DFT results

[DFT (PBEsol)] YNbO4 (yttrium niobium oxide) (P21, no. 4), -3% isotropic strain within the (001) plane: volume per atom = 11.4 Å³/atom; vs expt.: unstrained YNbO4 (C2/c): volume = 12.36 Å³/atom (diffraction)
[SevenNet-l3i5 (machine-learned potential)] SrHfO3 (strontium hafnium oxide) (P4/mbm, no. 127): volume per atom = 14.0 Å³/atom
[PET-OMat-S (machine-learned potential)] MgCuPBr (P4/mmm): volume per atom = 18.7 Å³/atom
[DFT (PBEsol)] SrCaHf2O6 (strontium calcium hafnium oxide) (P4/mmm, no. 123): volume per atom = 13.6 Å³/atom
[SevenNet-l3i5+D3(BJ) (machine-learned potential)] RbAlO2 (rubidium aluminum oxide) (Pna21, no. 33), -2% isotropic strain within the (001) plane: volume per atom = 15.4 Å³/atom; vs expt.: unstrained RbAlO2 (Fd-3m): volume = 15.47 Å³/atom (diffraction)
[DFT (PBE)] FeCo2Ni intermetallic (C2/m, no. 12), +3% [010] uniaxial strain: volume per atom = 11.3 Å³/atom
[PET-MAD-S 1.6 (machine-learned potential)] ScInAl4N6 (scandium indium aluminum nitride) (Cm, no. 8), -1.5% isotropic strain within the (010) plane: volume per atom = 11.5 Å³/atom
[BLYP] NaNbO3 (sodium niobium oxide) (Pm-3m, no. 221): volume per atom = 12.9 Å³/atom; vs expt.: volume = 12.24 Å³/atom (diffraction)
[DFT (PBEsol)] ScInAlN3 (scandium indium aluminum nitride) (P3m1, no. 156), -1% isotropic strain within the (0001) plane: volume per atom = 10.5 Å³/atom
[DFT (PBE)] alpha-quartz SiO2 (P3221): volume per atom = 13.4 Å³/atom; vs expt.: volume = 12.58 Å³/atom (diffraction)
[DFT (PBE)] CdZn5S5Se (P3m1, no. 156): volume per atom = 21.7 Å³/atom
[MACE-MPA-0 (machine-learned potential)] TaMo intermetallic (Cmmm, no. 65): volume per atom = 16.8 Å³/atom